At the optPBE-vdW level, Li2PtAl [F-43m, #216] shows a volume of 13.9 Å³ per atom. Experiment gives it a volume of 13.47 Å³/atom (diffraction). At the OFR2 level, ordered PbGe0.2Sn0.8 [I-4m2, #119] (under an applied pressure of 4 GPa) shows a volume of 33.4 Å³ per atom. According to r2SCAN+D3(BJ), ordered Al0.5Ga0.5Se0.5S0.5 [Pm, #6] has a volume of 23.3 Å³ per atom. According to GAM, AgBSe2 [C2/m, #12] has a volume of 23.0 Å³ per atom. At the HSE06+D3(BJ) level, ordered SnS0.5Te0.5Se [Cm, #8] shows a volume of 31.5 Å³ per atom. According to HSE06+D3, P2S3 [R-3m, #166] has a volume of 17.7 Å³ per atom. According to DFT-r2SCAN, CoNi2Si3P6 [C2, #5] has a volume of 16.6 Å³ per atom. According to DFT-r2SCAN, Mg2ScAl3O8 [R-3m] has a volume of 10.1 Å³ per atom. At the PET-MAD-S 1.6 (machine-learned potential) level, ordered In0.25Al0.75P0.5Sb0.25As0.25 [Amm2, #38] shows a volume of 24.4 Å³ per atom. At the DFT-PBEsol level, ordered Hg0.25Zn0.75Se [P-43m, #215] shows a volume of 23.8 Å³ per atom. According to r2SCAN+rVV10, CaGa2Sb2O7 [R32, #155] has a volume of 15.6 Å³ per atom. According to DFT-r2SCAN, ordered Sr0.5Ca0.5Rh2Sn2 [Cmmm, #65] has a volume of 22.2 Å³ per atom. At the DFT-HSE06 level, NbCo2Cu [Fm-3m, #225] (biaxial ε_∥ = +0.75%, (001) plane) shows a volume of 12.2 Å³ per atom. At the DFT-HSE06 level, ordered BaZr0.5Ti0.5O3 [Fm-3m, #225] shows a volume of 13.6 Å³ per atom. According to PET-OMat-S (machine-learned potential), TiPt5P [P4/mmm, #123] has a volume of 15.5 Å³ per atom. At the DFT-PBEsol level, Na2Li2CaP2 [R-3m] shows a volume of 19.2 Å³ per atom.